Relaxed structures from a DFT study of cubic SrTiO3 (Pm-3m) with W on 12.5% of the Ti sites (2.1×10²¹ cm⁻³); periodic array of neutral dopants, at the undoped r2SCAN lattice

They can include metastable forms, forms that only their symmetry keeps from distorting, and reference structures, such as a clean host or a free molecule. Many lattices were held, and may come from another functional.

A doped cell (Sr8Ti7WO24, net moment 0.1 μB), relaxed in r2SCAN on the undoped crystal's lattice:
{"group": "Pm-3m", "cell": {"a": 7.813}, "sites": [["O", "6e", 0, 0, 0.2475], ["O", "6f", 0.2507, 0.5, 0.5], ["O", "12h", 0, 0.2497, 0.5], ["Sr", "8g", 0.2545, 0.2545, 0.2545], ["Ti", "1b", 0.5, 0.5, 0.5], ["Ti", "3c", 0, 0.5, 0.5], ["Ti", "3d", 0, 0, 0.5], ["W", "1a", 0, 0, 0]]}
